Simulation summary

| crystal | space group | case | functional | result | measured |
|---|---|---|---|---|---|
| Pd6Ge2Si | P-6 | -1.2% biaxial strain parallel to (0001) | r2SCAN | a 6.526 Å; lattice parameter c 3.608 Å; volumetric mass density 10.13 g cm⁻³; mean nearest-neighbour distance 2.476 Å; shortest center-to-vertex distance in the Si coordination polyhedron 2.441 Å; maximum distance from Si to its first-shell neighbors 2.569 Å | - |
| HInO2 | Pmn2_1 | -1.2% biaxial strain parallel to (001) | PBE | a 3.297 Å; lattice parameter b 4.587 Å; lattice parameter c 5.426 Å; volumetric mass density 5.983 g cm⁻³; mean nearest-neighbour distance 1.439 Å; shortest center-to-vertex distance in the H coordination polyhedron 1.048 Å | HInO2 (Pmn21): a = 3.27, b = 4.56, c = 5.26 Å (diffraction, on the paper's own axes); unstrained HInO2 (Pmn21): density = 6.25 g/cm³ (X-ray density) |
| ordered SnS0.5Se0.5 | Pmm2 | -1% strain applied along the [010] axis | PBEsol | a 4.138 Å; lattice parameter b 5.797 Å; lattice parameter c 4.175 Å; volumetric mass density 5.777 g cm⁻³; mean nearest-neighbour distance 2.850 Å; shortest center-to-vertex distance in the S coordination polyhedron 2.798 Å | - |
| HfZrO4 | P-4m2 | - | PBEsol | a 3.573 Å; lattice parameter c 5.153 Å; volumetric mass density 8.422 g cm⁻³; mean nearest-neighbour distance 2.072 Å; shortest interatomic distance involving Zr 2.073 Å | - |
| CsCeO2 | P4/mmm | -1% strain applied along the [001] axis | LDA | a 4.383 Å; lattice parameter c 4.388 Å; volumetric mass density 6.008 g cm⁻³; mean nearest-neighbour distance 2.419 Å; shortest center-to-vertex distance in the Ce coordination polyhedron 2.191 Å; maximum distance from Ce to its first-shell neighbors 2.191 Å | - |
| ordered Ge1.5Si1.5N4 | C2 | - | PBEsol | a 9.368 Å; lattice parameter b 6.640 Å; lattice parameter c 6.578 Å; volumetric mass density 4.709 g cm⁻³; mean nearest-neighbour distance 1.764 Å; β (conventional cell) 134.5 degrees | - |
| Sn9Si7 | Cm | +1.2% biaxial strain in the (001) plane | PBEsol | a 8.682 Å; lattice parameter b 8.654 Å; lattice parameter c 11.96 Å; volumetric mass density 4.674 g cm⁻³; mean nearest-neighbour distance 2.575 Å; shortest center-to-vertex distance in the Si coordination polyhedron 2.421 Å | - |
| PbGeP2 | R3m | under 3 GPa | rev-vdW-DF2 | a 3.747 Å; lattice parameter c 24.91 Å; volumetric mass density 5.622 g cm⁻³; mean nearest-neighbour distance 2.401 Å; shortest center-to-vertex distance in the Ge coordination polyhedron 2.285 Å; maximum distance from Ge to its first-shell neighbors 2.392 Å | - |
| SnZnS2 | P-6m2 | under 1.5 GPa | rev-vdW-DF2 | a 3.796 Å; lattice parameter c 16.41 Å; volumetric mass density 4.024 g cm⁻³; mean nearest-neighbour distance 2.429 Å; shortest center-to-vertex distance in the S coordination polyhedron 2.231 Å; maximum distance from S to its first-shell neighbors 2.652 Å | - |
| GeSi2 | C2/m | - | PBE | a 14.61 Å; lattice parameter b 3.921 Å; lattice parameter c 9.376 Å; volumetric mass density 3.313 g cm⁻³; mean nearest-neighbour distance 2.387 Å; β (conventional cell) 106.0 degrees | - |
| 8H-silicon carbide | P6_3mc | - | r2SCAN | a 3.079 Å; lattice parameter c 20.14 Å; volumetric mass density 3.222 g cm⁻³; mean nearest-neighbour distance 1.885 Å; shortest center-to-vertex distance in the C coordination polyhedron 1.885 Å; maximum distance from C to its first-shell neighbors 1.893 Å | a = 3.079, c = 20.147 Å (8H); SiC (4-layer polytype, P63mc): density = 3.2 g/cm³ (ceramic, sintered, mixed 4H/6H, powder with 1.69 wt% O) |
| TiNbSi4 | Amm2 | - | PBE | a 3.594 Å; lattice parameter b 3.552 Å; lattice parameter c 13.79 Å; volumetric mass density 4.774 g cm⁻³; mean nearest-neighbour distance 2.518 Å; shortest center-to-vertex distance in the Si coordination polyhedron 2.419 Å | - |